[DFT (PBE)] TiMoN2 (P-3m1, trigonal): volume = 9.9 Å³ per atom
[DFT (r2SCAN)] SiC (silicon carbide) (Cm, monoclinic): volume = 10.5 Å³ per atom; vs measured: SiC (R3m): volume = 10.35 Å³/atom (diffraction)
[PBE+D3(BJ)] ZrNCl (R-3m): volume = 17.2 Å³ per atom; vs measured: volume = 17.29 Å³/atom (diffraction)
[PBEsol+D3(BJ)-ATM] zincblende beryllium sulfide, -3% strain applied along the [001] axis: volume = 13.7 Å³ per atom
[DFT (PBEsol)] AgHgAsS3 (Cc): volume = 21.4 Å³ per atom; vs measured: volume = 21.86 Å³/atom (diffraction)
[rev-vdW-DF2] PbGe5C2 (P3m1, trigonal): volume = 18.9 Å³ per atom
[SevenNet-l3i5 (machine-learned potential)] In2GaAlO6 (R3): volume = 11.3 Å³ per atom
[PBE+D3(BJ)] ordered MnS0.5Se0.5 (P4mm, tetragonal): volume = 17.0 Å³ per atom
[CHGNet 0.3.0 (machine-learned potential)] Zr3CN2 (Immm, orthorhombic), +1% strain applied along the [001] axis: volume = 12.6 Å³ per atom
[MACE-MPA-0 (machine-learned potential)] perovskite strontium cobaltite, -2% (001) biaxial strain: volume = 11.6 Å³ per atom; vs measured: unstrained SrCoO3 (Pm-3m): volume = 11.23 Å³/atom (diffraction)
[DFT-LDA] graphane (CH) (P-3m1, trigonal): volume = 6.1 Å³ per atom
[DFT (PBEsol)] ordered Ta0.75Nb0.25P (Pmmm, orthorhombic): volume = 15.8 Å³ per atom